{"formula": "Ir2CoCr2B4", "sg": "Cmmm, no. 65", "xc": "DFT (r2SCAN)", "largest atomic magnetic moment [μ_B]": 1.72, "net magnetization [T]": 0.00, "spin polarization ratio at the Fermi energy (absolute value) [%]": 0.0, "min(E_non-FM) − EFM [meV per magnetic atom]": -90.3}
{"formula": "Eu4CaN3", "sg": "C2/m, no. 12", "xc": "DFT (r2SCAN)", "largest atomic magnetic moment [μ_B]": 6.59, "net magnetization [T]": 1.95, "spin polarization ratio at the Fermi energy (absolute value) [%]": 95, "min(E_non-FM) − EFM [meV per magnetic atom]": 16}
{"formula": "delafossite CrPdO2", "measured": "ordered moment 2.2 μB (for Cr, at 2 K, by neutron diffraction, on a single crystal)", "xc": "r²SCAN+U", "largest atomic magnetic moment [μ_B]": 2.39, "net magnetization [T]": 0.00, "spin polarization ratio at the Fermi energy (absolute value) [%]": 0.0, "min(E_non-FM) − EFM [meV per magnetic atom]": -21}
{"formula": "AlFe2Mn2B4", "sg": "Immm, no. 71", "xc": "DFT (r2SCAN)", "largest atomic magnetic moment [μ_B]": 2.12, "net magnetization [T]": 1.02, "spin polarization ratio at the Fermi energy (absolute value) [%]": 36, "min(E_non-FM) − EFM [meV per magnetic atom]": 21}
{"formula": "Cr2NaO4", "sg": "C2/m, no. 12", "xc": "DFT (r2SCAN)", "largest atomic magnetic moment [μ_B]": 2.25, "net magnetization [T]": 0.81, "min(E_non-FM) − EFM [meV per magnetic atom]": 4}
{"formula": "MnScGe", "sg": "P4/nmm, no. 129", "xc": "DFT (r2SCAN)", "largest atomic magnetic moment [μ_B]": 3.49, "net magnetization [T]": 0.00, "spin polarization ratio at the Fermi energy (absolute value) [%]": 0.0, "min(E_non-FM) − EFM [meV per magnetic atom]": -23.5}
{"formula": "Mn2Li9P4H", "sg": "I4/m, no. 87", "xc": "r²SCAN+rVV10", "largest atomic magnetic moment [μ_B]": 3.96, "net magnetization [T]": 0.00, "min(E_non-FM) − EFM [meV per magnetic atom]": -279}
{"formula": "Al3Co2Li9", "sg": "P4/mmm, no. 123", "xc": "DFT-PBE", "largest atomic magnetic moment [μ_B]": 0.28, "net magnetization [T]": 0.03, "spin polarization ratio at the Fermi energy (absolute value) [%]": 20, "min(E_non-FM) − EFM [meV per magnetic atom]": 0.0}
{"formula": "CoBaF4", "sg": "I41/a, no. 88", "measured": "CoBaF4 (Cmc21): ordered moment 3.4 μB (for Co, 4.7 K)", "xc": "r²SCAN+U", "remark": "the magnetic order is undecided", "largest atomic magnetic moment [μ_B]": 2.56, "net magnetization [T]": 0.00, "min(E_non-FM) − EFM [meV per magnetic atom]": -0.5}
{"formula": "infinite-layer CuSrO2", "sg": "P4/mmm, no. 123", "xc": "r²SCAN+rVV10", "largest atomic magnetic moment [μ_B]": 0.46, "net magnetization [T]": 0.00, "min(E_non-FM) − EFM [meV per magnetic atom]": -29}
{"formula": "Al8Mn4Ce", "sg": "I4/mmm, no. 139", "xc": "DFT (r2SCAN)", "largest atomic magnetic moment [μ_B]": 2.89, "net magnetization [T]": 0.00, "spin polarization ratio at the Fermi energy (absolute value) [%]": 0.0}
{"formula": "V2CrO6", "sg": "P42/mnm, no. 136", "xc": "DFT-PBE", "largest atomic magnetic moment [μ_B]": 2.08, "net magnetization [T]": 0.52, "spin polarization ratio at the Fermi energy (absolute value) [%]": 100, "min(E_non-FM) − EFM [meV per magnetic atom]": 16}
{"formula": "PrMnCo4", "sg": "P-6m2", "xc": "DFT (r2SCAN)", "remark": "4f moments left out", "largest atomic magnetic moment [μ_B]": 3.33, "net magnetization [T]": 1.23, "spin polarization ratio at the Fermi energy (absolute value) [%]": 47, "min(E_non-FM) − EFM [meV per magnetic atom]": 77}
{"formula": "Li15Gd2Cu3", "sg": "P4/mmm", "xc": "DFT-PBE", "largest atomic magnetic moment [μ_B]": 7.01, "net magnetization [T]": 0.00, "spin polarization ratio at the Fermi energy (absolute value) [%]": 0.0, "min(E_non-FM) − EFM [meV per magnetic atom]": -18}
{"formula": "CoIr2Si", "sg": "Pnma, no. 62", "xc": "DFT (r2SCAN)", "largest atomic magnetic moment [μ_B]": 1.68, "net magnetization [T]": 0.00, "spin polarization ratio at the Fermi energy (absolute value) [%]": 0.0, "min(E_non-FM) − EFM [meV per magnetic atom]": -121}
{"formula": "Cr8CdCa3O16", "sg": "Pm, no. 6", "xc": "r²SCAN+U", "largest atomic magnetic moment [μ_B]": 2.45, "net magnetization [T]": 0.00, "min(E_non-FM) − EFM [meV per magnetic atom]": -5}